| crystal | space group | case | method | remark | result | experiment |
|---|---|---|---|---|---|---|
| Co2Fe3(BO3)5 | #15 | - | r²SCAN+U | - | net magnetic moment 0.00 μB/atom | - |
| MgGeO3 | #12 | - | r²SCAN | - | bulk modulus 133 GPa | MgGeO3 (ilmenite, R-3): bulk modulus 195 GPa (powder, isothermal, diamond anvil cell XRD) |
| CsZr4N5 | #194 | - | r²SCAN+rVV10 | - | bulk modulus 169 GPa | - |
| TlTaO4 | #13 | neutral V_O | HSE06 | - | change of the net moment by a vacancy 0.00 μB | - |
| BaSrSiO4 | #19 | - | an estimate of Ce³⁺'s light (r²SCAN+U ΔSCF and a learned potential's force constants) | - | estimated Stokes shift of Ce³⁺ 0.49 eV; estimated width of each of Ce³⁺'s two emission bands at 300 K 274 meV | - |
| ScHf2NbCo8 | #160 | - | r²SCAN | - | shear modulus 80 GPa; Young's modulus 209 GPa | - |
| Ra2Zr6N9 | P-1 | (100) surface | r²SCAN | - | work function 2.60 eV | - |
| (11-1)-oriented Al2Ge2O7 surface | #15 | - | r²SCAN | - | surface energy 1.18 J/m2 | - |
| Ru2GaGe | #123 | - | r²SCAN | - | volume 13.5 Å³/atom | - |
| Sr16Hf7VO32 | #10 | - | PBE0 | the magnetic order is undecided | largest atomic moment 0.78 μB; magnetisation 0.01 T | - |
| Mn3Ni9Cd8In | Pm | - | r²SCAN | - | shear modulus 32 GPa; Young's modulus 78 GPa | - |
| CsRb(SH)(SeH) | #6 | - | r²SCAN+rVV10 | - | density 3.13 g/cm³; energy above competing phases 41 meV/atom; cohesive energy 2.88 eV/atom | - |
| NiB | #141 | - | r²SCAN | - | density 7.30 g/cm³; energy above competing phases 20 meV/atom; cohesive energy 5.65 eV/atom; states at Fermi level 0.62 per eV per atom | NiB (CrB type, Cmcm): density 7.13 g/cm³ |
| Al8F25 | P-42m | (211) surface | r²SCAN | may be polar | surface energy 0.94 J/m2 | - |
| Zr3Si2As4 | #25 | - | r²SCAN | - | density 6.32 g/cm³; energy above competing phases 36 meV/atom; cohesive energy 5.09 eV/atom; states at Fermi level 0.29 per eV per atom | - |
| orthorhombic antiperovskite Ba3GeO | - | - | r²SCAN | - | formation energy -1.52 eV/atom | - |
| Ga2AlN3 | #119 | - | r²SCAN | - | formation energy -0.95 eV/atom | - |
| La2WO6 | #15 | - | r²SCAN | - | computed band gap 4.08 eV | - |
| ZrTiSn4 | #22 | - | r²SCAN+rVV10 | - | formation energy -0.35 eV/atom | - |
| V3Ni9Cu2 | #65 | - | r²SCAN | - | volume 10.9 Å³/atom | - |
| TbPdTl | #189 | - | r²SCAN | 4f moments left out | net magnetic moment 0.00 μB/atom | - |
| MoTe2O7 | #14 | - | r²SCAN+rVV10 | - | density 5.36 g/cm³; energy above competing phases -5 meV/atom; cohesive energy 4.61 eV/atom | - |
| InF | Cmcm | - | HSE06 | - | computed least direct gap 1.25 eV; computed band gap with spin-orbit coupling 1.22 eV | - |
| Zr3Nb8C7 | #164 | - | r²SCAN | - | formation energy -0.72 eV/atom | - |
| MgZnBeTe3 | #144 | - | r²SCAN+rVV10 | - | computed band gap 2.66 eV | - |
| Ag4TiSnS6 | P3 | - | r²SCAN | - | bulk modulus 72 GPa | - |
| Li2HfO3 | #71 | - | r²SCAN | - | density 6.77 g/cm³; energy above competing phases 10 meV/atom; cohesive energy 6.00 eV/atom | Li2HfO3 (Cc): density 6.54 g/cm³ (directly measured, not X-ray density) |
| Ag5Ga6O12 | #59 | - | r²SCAN | - | volume 12.2 Å³/atom | - |
| (010)-oriented Rb2LiAlAs2 surface | #72 | - | band alignment in G0W0 (on r²SCAN's bands) | - | ionisation energy by G0W0 2.46 eV; electron affinity by G0W0 -0.15 eV | - |
| (102)-oriented Rb2BeH4 surface | #62 | - | r²SCAN | - | surface energy 0.29 J/m2 | - |
| CdGeAs2 | #33 | - | the study of doping limits (r²SCAN, against HSE06's band edges) | - | p-type doping limit above the valence-band top -0.32 eV; n-type doping limit below the conduction-band bottom -0.46 eV | - |
| FrTi3O6 | P21/m | - | r²SCAN | - | formation energy -3.08 eV/atom | - |